Compound	Symmetry	System	measured	Functional	Remark	Result
LaIrCu intermetallic	Imma, #74	(001) slab	-	r2SCAN meta-GGA	-	surface energy σ 1.1 J/m^2
strontium vanadium oxide SrV2O5	Pmmn, #59	-	-	r2SCAN+rVV10	-	magnetic moment 0.0 μ_B/atom
Ba2Rh5Sn4	Fmmm	-	-	r2SCAN meta-GGA	-	magnetic moment 0.0 μ_B/atom
GaAlO3	R32	-	GaAlO3 (alloy, R-3c): band gap 6.45 eV (film, XPS energy-loss onset)	G0W0 from r2SCAN	-	computed Eg (G0W0) 7.14 eV
KBrF4	I4/mcm	-	formation enthalpy -967.4 kJ/mol (quoted from Shagalov's 2010 dissertation)	r2SCAN+U	-	ΔEf -1.8 eV atom⁻¹
cadmium zinc iridium telluride Cd11Zn4IrTe16	I-42m, #121	-	-	r2SCAN+rVV10	-	density 5.98 g/cm3; decomposition energy (negative if stable) 86 meV atom⁻¹; cohesive energy of the solid 2.58 eV atom⁻¹
lithium neodymium sulfide LiNd5S8	I-4, #82	-	-	HSE06 hybrid DFT	-	V/N 22 Å3/atom
Sc7Mg5 intermetallic	Cm, #8	-	-	r2SCAN meta-GGA	-	density 2.51 g/cm3; decomposition energy (negative if stable) 37 meV atom⁻¹; cohesive energy of the solid 3.06 eV atom⁻¹; D(EF) 0.75 per eV per atom
Y3ThSb4	Cmmm	(201) surface	-	r2SCAN+rVV10	-	work function Φ 3.6 eV
Nd2TeS2	Pnma, #62	-	-	r2SCAN+rVV10	-	rigidity modulus 36 GPa; Young's modulus 92 GPa
In24MoAs7Te24	Cm	-	-	r2SCAN+rVV10	-	rigidity modulus 17 GPa; Young's modulus 42 GPa
AgRbCO3	Ibca, #73	-	-	r2SCAN meta-GGA	-	V/N 16 Å3/atom
Ti6Rh7Al16 intermetallic	Fm-3m, #225	-	-	r2SCAN meta-GGA	the magnetic order is undecided	largest atomic magnetic moment 0.08 μB; saturation magnetisation μ_0M_s 0.02 T; magnitude of the spin polarization at the Fermi level 8 %; energy change from FM to the most stable non-FM ordering 0.0 meV per magnetic atom
Cu2Ga2SeS3	C2	(110) surface	-	r2SCAN+rVV10	-	surface energy σ 0.7 J/m^2
LiBa16Cu15O24	Cm	no spin	-	r2SCANh	-	V/N 21 Å3/atom
Pd5Sn2 intermetallic	Pnma, #62	-	-	r2SCAN meta-GGA	-	incompressibility 154 GPa
FePb2 intermetallic	I4/mcm, #140	-	-	r2SCAN meta-GGA	-	V/N 23 Å3/atom
molybdenum arsenide Mo5As4	I4/m, #87	(110) slab	-	PET-MAD, on structures that it relaxed and DFT didn't	on (110), next to Mo	ΔE‡(H2* dissociation, MLIP//MLIP) 0.38 eV; ETS for H2 dissociation (relaxed and evaluated with an ML potential) -0.05 eV; E_ads(dissociated H2, adjacent fragments, MLIP//MLIP) -0.11 eV
zinc-blende Ge0.5Si0.5	-	-	-	r2SCANh	-	V/N 21 Å3/atom
iron sesquisulfide	Cc, #9	-	-	r2SCAN+rVV10	-	magnetic moment 0.0 μ_B/atom
thallium gold oxide TlAuO2	R-3m, #166	-	-	r2SCAN meta-GGA	-	magnetic moment 0.0 μ_B/atom
Zr4CN3	R-3m, #166	dilute limit of Sn doping	-	r2SCAN meta-GGA	-	enthalpy of dissolution per Sn atom 3.77 eV; enthalpy of dissolution per Sn atom at saturation 3.77 eV; volume change per Sn solute atom 0.9 Å^3
YZrGa	I4/mmm	-	-	r2SCAN meta-GGA	the magnetic order is undecided	largest atomic magnetic moment 0.14 μB; saturation magnetisation μ_0M_s 0.00 T; magnitude of the spin polarization at the Fermi level 7 %; energy change from FM to the most stable non-FM ordering 2 meV per magnetic atom
titanium chromium silicide Ti2Cr3Si	P63/mmc, #194	-	-	r2SCAN meta-GGA	-	ΔEf -0.2 eV atom⁻¹
Zn4KSbO7	P63mc, #186	-	-	r2SCAN meta-GGA	-	magnetic moment 0.0 μ_B/atom
barium dysprosium iron oxide BaDyFe4O7	P1, #1	-	-	r2SCAN+U	-	V/N 14 Å3/atom
SnGa5Sb3Te	P1, #1	-	-	r2SCAN+rVV10	-	magnetic moment 0.0 μ_B/atom
hafnium molybdenum silicide HfMoSi	Pnma, #62	(101) slab	-	r2SCAN meta-GGA	on (101), next to Hf and Mo	N2 dissociation barrier relative to the adsorbed molecule at the r2SCAN level 1.11 eV; r2SCAN saddle-point energy for N2 dissociation -1.070 eV; r2SCAN dissociative adsorption energy of N2 (adjacent fragments) -5.17 eV
silver tetrathiophosphate	Pmn21, #31	-	band gap 2.43 eV (powder, diffuse reflectance)	HSE06 hybrid DFT	-	computed smallest direct gap 2.35 eV
(103) CuDyOSe surface	P4/nmm, #129	-	-	r2SCAN meta-GGA	-	surface energy σ 0.8 J/m^2
SnTi15Sr4Ba12O48	R3m, #160	-	-	r2SCANh	-	computed E_gap with SO coupling 3.64 eV; density 5.89 g/cm3; decomposition energy (negative if stable) 6 meV atom⁻¹
indium monoiodide	Cmcm, #63	-	density 5.39 g/cm³ (orthorhombic, calculated from unit cell), cohesive energy 2.35 eV per atom	r2SCAN+rVV10	-	density 5.58 g/cm3; decomposition energy (negative if stable) -50 meV atom⁻¹; cohesive energy of the solid 2.57 eV atom⁻¹